First-principles data

Crystal	Space group	Case	Method	Remark	Volume per atom [Å3/atom]	experiment
Ge$_{6}$Se$_{2}$Te$_{3}$S	No. 5	-	DFT-PBEsol	-	23.8	-
ZnPb2Sn2Te5	Imm2	-	DFT-HSE06	-	31.9	-
ZrWGe$_{2}$Si$_{2}$	No. 99	-	DFT-r2SCAN	-	15.7	-
HgPbSn$_{2}$Te$_{4}$	No. 10	-	DFT-HSE06	-	31.6	-
ordered Ba$_{0.5}$Ca$_{0.5}$S	No. 166	-	DFT (LDA)	-	26.1	-
Cs$_{2}$Hg$_{3}$Zr$_{2}$S$_{8}$	No. 2	-	DFT-r2SCAN	-	30.3	-
Hf3Al2B4	R32	-	DFT (LDA)	-	12.0	-
Ca$_{3}$SbBr$_{3}$	No. 221	-	DFT-r2SCAN	-	32.6	-
α-VIr	No. 65	-	PET-OMat-S (machine-learned potential)	-	13.8	volume = 13.67 Å³/atom (diffraction)
InBr$_{2}$Cl	No. 5	-	r2SCAN+D3(BJ)	-	29.9	-
Hf$_{2}$ZrRh	No. 123	-	DFT-HSE06	-	19.9	-
Mg$_{5}$ZnS$_{2}$Te$_{4}$	No. 156	-	DFT-PBEsol	-	28.6	-
Hf$_{2}$MoRu	No. 123	-	DFT (LDA)	-	16.7	-
CSe$_{2}$ (carbon diselenide)	No. 64	under 3 GPa pressure	SCAN+rVV10	-	23.1	-
NbPtCu$_{4}$	No. 216	-	WC	-	12.7	-
Zr$_{3}$N$_{2}$O$_{3}$	No. 63	-	SevenNet-l3i5 (machine-learned potential)	-	14.8	-
AgSbSn	No. 38	-	DFT-r2SCAN	-	24.4	-
Cs2ZrCl6	P-3m1	-	DFT-HSE06	-	33.0	Cs2ZrCl6 (Fm-3m): volume = 31.50 Å³/atom (diffraction)
ordered AlP$_{0.5}$As$_{0.5}$	No. 115	under 8 GPa pressure	DFT-r2SCAN	-	19.9	-
Au$_{2}$SnSb	No. 166	biaxial ε$_{∥}$ = +1.5%, (11$\bar{2}$0) plane	DFT-r2SCAN	-	23.3	-
Au2CdSnSe4	I-42m	-	DFT (LDA)	-	26.3	-
Cs$_{2}$HgGeSe$_{4}$	No. 121	uniaxial [110] strain of -2.4%	DFT (LDA)	-	29.6	-
hexagonal vanadium disilicide	-	uniaxial [11$\bar{2}$0] strain of +1.2%	DFT (LDA)	-	12.4	unstrained VSi2 (P6422): volume = 12.82 Å³/atom (diffraction)
Zr$_{4}$VCr$_{3}$Ge$_{4}$	No. 12	-	DFT-PBEsol	doubtful	16.1	-
CaNbP	No. 129	-	PET-MAD-S 1.6 (machine-learned potential)	-	19.8	-
TiSn$_{3}$SSe$_{7}$	No. 156	-	vdW-DF-cx	-	24.8	-
H2InBr5	P1	-	r2SCAN+D4	-	29.1	-
CsRbLi$_{2}$Hg$_{2}$Se$_{4}$	No. 35	-	DFT-r2SCAN	-	30.0	-
SrCdOSe	P63mc	-	DFT-PBEsol	-	22.5	-
CsLaLuF$_{7}$	No. 38	-	DFT-PBEsol	-	18.6	-
CaPd$_{2}$AsP$_{3}$	No. 44	biaxial ε$_{∥}$ = +1.2%, (001) plane	PET-OMat-S (machine-learned potential)	-	20.5	-
rhombohedral bismuth	-	biaxial ε$_{∥}$ = +1.6%, (11$\bar{2}$0) plane	HSE12	-	36.9	unstrained Bi (R-3m): volume = 34.99 Å³/atom (4 K, diffraction)